With GGA-PBEsol, we obtain for FeNi2Ti2Zr (010) in P2_1/m, no. 11 (6.2 Å film) (remark: doubtful) a density of states within about 0.2 eV of the Fermi level of 0.861 states/eV per atom. With r²SCAN, we obtain for a neutral B vacancy in LaIr3B2 in P6/mmm (36-atom cell, from the pure elements) a defect formation energy of 0.83 eV. With PET-MAD-S 1.6 (machine-learned potential), we obtain for ordered Sn0.25Ge0.75F2 in C2, no. 5 a shear modulus (Hill average) of 6.67 GPa, a Young's modulus (Hill average) of 17.32 GPa, a highest zone-centre vibration of the computed cell of 535.0 cm⁻¹, an energy of mixing from SnF2 and GeF2 in the P41212 structure of -7.193 meV/atom, a Poisson's ratio (Hill average) of 0.297 and a longitudinal speed of sound in a polycrystal of 2.389 km/s. With PW91, we obtain for a neutral In antisite on the P site in AlAsInP in R3m, no. 160 (28-atom cell) (remark: doubtful: the moment doesn't fit the electron count, so bands are partly filled on this k-mesh) a calculated widest gap near the Fermi level of 0.709 eV and a calculated gap between filled and empty levels of 0.000 eV. Calculations on SbTi2 in I4/mmm, no. 139 with PET-OMat-S (machine-learned potential) yield a volume of 19.1 Å³/atom. With PET-OMat-S (machine-learned potential), we obtain for Ge2Sb3ScSe4Te4 in C222, no. 21 an energy of formation of -0.28 eV/atom. With GGA-PBEsol, we obtain for a neutral Te antisite on the In site in chalcopyrite InLiTe2 (32-atom cell) (remark: doubtful: the moment doesn't fit the electron count, so bands are partly filled on this k-mesh) a net spin moment of the cell of 0.776 μB and a largest spin moment on one atom of 0.258 μB. With PBEsol+D3, we obtain for a free-standing 2D crystal of BiSbTe3 in C2/m, no. 12 (2 layers) a hole mass (harmonic mean over directions) of 0.209 m_e. With PBE+D3, we obtain for Al3As3Ga2P2 (010) in Cm, no. 8 (4.0 Å film) an electron affinity of 3.72 eV. With GGA-PBE, we obtain for the (0001) surface of ilmenite-type ZnTiO3 in R-3 (4.7 Å film) a mean distance to the nearest neighbour of 1.900 Å, a distance between the film's outermost nuclei of 2.955 Å and a shortest distance between two atoms of 1.899 Å. Calculations on a neutral Hf antisite on the Ti site in HfN3TiZr in P3m1, no. 156 (24-atom cell, from the pure elements) with MACE-MPA-0 (machine-learned potential) yield a defect formation energy of -0.14 eV. Calculations on TiMoN2 in P-3m1 with SevenNet-l3i5 (machine-learned potential) (remark: without LO-TO splitting) yield a top optical phonon of 571 cm-1. With GGA-PBEsol, we obtain for InLuNiZn in F-43m, no. 216 an energy of formation of -0.37 eV/atom. Calculations on AlTi (11-20) in P-6m2, no. 187 (10.0 Å film) with GGA-PBE (remark: doubtful: it includes the strain energy of another functional's geometry) yield a surface energy of 1.46 J/m2. With vdW-DF-cx, we obtain for a free-standing 2D crystal of 1T-HfS2 in P-3m1, no. 164 (1 layer) an ionization energy of 6.29 eV. With GGA-PBEsol, we obtain for the (100) surface of Zn3S2Se in Imm2 (3.9 Å film) a surface energy of 0.40 J/m2. Calculations on NbO5V in Cm, no. 8 with PET-OMat-S (machine-learned potential) yield a volume of 13.8 Å³/atom. With AM05, we obtain for an In atom occupying a C lattice site in CSi7 in Pmm2, no. 25 (1 in 4) a calculated gap between filled and empty levels of 0.000 eV. Calculations on β-Co (110) (8.6 Å film) with revPBE (remark: doubtful: it includes the strain energy of another functional's geometry) yield a surface energy of 2.28 J/m2. Experimentally, Co (Fm-3m) has a mean surface energy of 2.282 J/m² (high temperature, near melting point). Calculations on a free-standing 2D crystal of tetradymite-type Bi2SeTe2 in R-3m, no. 166 (1 layer) with vdW-DF2 yield an energy of formation of -0.26 eV/atom. With DFT-LDA, we obtain for the (101) surface of W4Mo3 in I4/mmm (9.3 Å film) (remark: doubtful: it includes the strain energy of another functional's geometry) a surface energy of 4.22 J/m2. With GGA-PBEsol, we obtain for a neutral P antisite on the In site (site 1 of 2) in ordered In0.75Al0.25P in P-4m2, no. 115 (32-atom cell, from the pure elements) a defect formation energy of 2.23 eV. With GGA-PBE, we obtain for fluorite-type CoSi2 (111) (9.3 Å film) a work function of 5.16 eV. Measurements on CoSi2 (Fm-3m) find a work function of 4.55 eV (polycrystal). With GGA-PBE, we obtain for a neutral interstitial O atom in Au7Cu in C2/m, no. 12 (24-atom cell) a density of states within about 0.4 eV of the Fermi level of 0.303 states/eV per atom. Calculations on Ir2RuFe6Ni3 in Cmmm with GGA-PBEsol (remark: doubtful: the average over energy may be far from the value at the Fermi level itself, and can even change the other way) yield a density of states within about 0.4 eV of the Fermi level of 1.304 states/eV per atom and a spin polarisation near the Fermi level of -9.78 %. Calculations on C2WZr (11-20) in P-6m2, no. 187 (7.7 Å film) with GGA-PBEsol yield a work function of 3.90 eV. With r²SCAN, we obtain for In substituting for Ge (4-fold site) in Ge3Si3N8 in Imm2 (1 in 6) a lattice constant a of 5.665 Å, a lattice constant b of 5.731 Å, a lattice constant c of 8.099 Å, a mean distance from the doped site to its 4 nearest neighbours of 2.036 Å and a change in volume per atom of 3.681 %. With GGA-PBE, we obtain for a (10-10) thin film of NZr (about 8 Å thick, with Ta for the outermost Zr) a work function of 3.77 eV. With HSE06@PBE, we obtain for ordered AlAs0.5P0.5 (11-20) in P3m1, no. 156 (9.9 Å film) a calculated smallest direct gap of 2.534 eV. Calculations on a sheet of BiIn2SbTe6 with GGA-PBE (remark: doubtful) yield an electron affinity of 5.11 eV. With PBE+D3(BJ), we obtain for a free-standing 2D crystal of NbSSe in P6_3mc, no. 186 (3 layers) a mean distance to the nearest neighbour of 2.509 Å, a height between the outermost atoms of 15.59 Å and a mean spacing of the layers of 6.170 Å. Calculations on CdTe with bond-order (force field) yield a shear modulus (Hill average) of 15.76 GPa, a Young's modulus (Hill average) of 41.39 GPa, an elastic constant C11 of 51.97 GPa, an elastic constant C12 of 29.48 GPa, an elastic constant C44 of 19.75 GPa and a Poisson's ratio (Hill average) of 0.313. In the lab, it shows a shear modulus of 13.9 GPa (polycrystal), a Young's modulus of 35.9 GPa (ceramic, 298 K, hot pressed), a C11 of 53.51 GPa (zincblende, 298 K), a C12 of 38.4 GPa (zincblende, 77 K), a C44 of 20.18 GPa (single crystal, 300 K) and a Poisson's ratio of 0.4.